PbGa2O4 (Ama2): calculated and measured properties

Volume: calculated: DFT-PBEsol 15.05 Å³/atom; r²SCANh 15.06 Å³/atom; DFT (LDA) 14.52 Å³/atom; r²SCAN+rVV10 14.73 Å³/atom; SevenNet-l3i5 (machine-learned potential) 15.8 Å³/atom; hybrid DFT (HSE06) 15.37 Å³/atom; DFT-PBE 15.86 Å³/atom; AFQMC on the volume (with the RPA's size correction) 15.08 Å³/atom; DFT (r2SCAN) 15.15 Å³/atom; MACE-MPA-0 (machine-learned potential) 15.9 Å³/atom | experiment: 15.07 Å³/atom (diffraction)